1. Ba$_{2}$Si$_{3}$O$_{8}$ (P2$_{1}$), (001) in-plane biaxial strain of +0.75%: DFT (r2SCAN) static dielectric constant ε$_{0}$ 8.6; vs experimental value: unstrained Ba2Si3O8 (P21/c): static permittivity = 8.2 (polycrystal, 98.6% dense, Hakki-Coleman resonator)
2. ordered RuSi$_{0.75}$Ge$_{0.25}$ (R3), +1.2% strain applied along the [1-100] axis: MACE-MPA-0 (machine-learned potential) E(ε) − E(0) 1.668 meV/atom, σ (uniaxial, tension positive) 3.204 GPa
3. Hf$_{3}$B$_{2}$N (P-3m1), +1.2% strain applied along the [0001] axis: rev-vdW-DF2 mean density of states in a window of roughly ±0.2 eV centred on E$_{F}$ 0.300 states/eV per atom
4. Y$_{3}$O$_{4}$At (P4/mmm): hybrid DFT (HSE06) calculated E$_{g}$ (direct) 3.155 eV, median optical transition energy 8.426 eV
5. 1T-PtS$_{2}$ (P-3m1), +1.12% shear, axes [1-100] and [0001]: vdW-DF-cx (remark: doubtful: it relaxed to a cell whose proportions differ from the given one's by over 8%) calculated band gap 0.00 eV; vs experimental value: unstrained PtS2 (P-3m1): band gap = 0.95 eV
6. Mg2ZrCu4Ge (P4/mmm): hybrid DFT (HSE06) calculated band gap 0.00 eV
7. Ru$_{4}$NiCu$_{5}$ (P3m1): HISS mean density of states in a window of roughly ±0.2 eV centred on E$_{F}$ 0.603 states/eV per atom
8. TmCsTe$_{2}$ (R-3m): DFT (PBEsol) atomic volume 37.9 Å^3/atom